compound & symmetry & case & method & theoretical direct band gap [eV] & experimental value \\
\hline
NbYO$_4$ & P2$_1$, No. 4 & -1% biaxial strain in the (001) plane & GW (G0W0 from PBE) & 4.326 & unstrained NbYO4 (C2/c): band gap = 4.1 eV \\
RbMg4ScAs4 & P2/m & +2% biaxial strain in the (001) plane & HSE03 & 1.017 & - \\
Au$_2$NaLa$_3$O$_6$ & C2/m, No. 12 & - & PBEsol0 & 4.771 & - \\
Ga$_2$Ca$_5$As$_6$ & Pbam, No. 55 & at 0.5 GPa & HSE06@PBE & 0.736 & - \\
ordered Hg$_{0.25}$Zn$_{0.75}$Te & P3m1, No. 156 & - & HSE06@PBE & 0.999 & - \\
hexagonal LiO & P6$_3$/mmc, No. 194 & -0.5% uniaxial strain along [11-20] & HSE06@PBE & 4.425 & unstrained LiO (P63/mmc): optical gap = 3.0 eV (powder, 295 K, UV/Vis diffuse reflectance) \\
Ta2O5 & I4/mmm & at 7.5 GPa & HSE06@PBE & 3.605 & Ta2O5 (Amm2) at ambient pressure: band gap = 4.0 eV (powder, diffuse reflectance) \\
CsPbBr3 & Pm-3m & on the lattice of CsPbI3 & DFT-LDA & 1.867 & - \\
SnGeSi2O8 & Pm & +1% biaxial strain in the (001) plane & HSE06@PBE & 4.078 & - \\
NaLi2F3 & Immm & at 1.5 GPa & DFT (PBEsol) & 7.631 & - \\
ordered HfGe$_{0.5}$Si$_{0.5}$O$_4$ & I$\bar{4}$, No. 82 & -0.8% biaxial strain in the (001) plane & HSE06@PBE & 6.864 & - \\
Ga3P2Sb & I-4m2 & -4.5% biaxial strain in the (110) plane & TASK & 0.861 & Ga3P2Sb (alloy, F-43m): band gap = 1.65 eV (film) \\
Sc$_5$YN$_6$ & Pmmm, No. 47 & -3% biaxial strain in the (001) plane, other dimensions held & r2SCAN meta-GGA & 0.165 & - \\
ordered Al$_{0.5}$Ga$_{1.5}$O$_3$ & R3, No. 146 & - & DFT (PBEsol) & 3.119 & Al0.5Ga1.5O3 (alloy, monoclinic beta, C2/m): band gap = 5.15 eV (film, XPS energy loss onset) \\
LaYSiGeO$_7$ & P1, No. 1 & +2.4% biaxial strain in the (010) plane & r2SCAN meta-GGA & 4.952 & - \\
Mg$_3$SbBi & P3m1, No. 156 & +0.8% biaxial strain in the (0001) plane & r2SCAN meta-GGA & 0.921 & - \\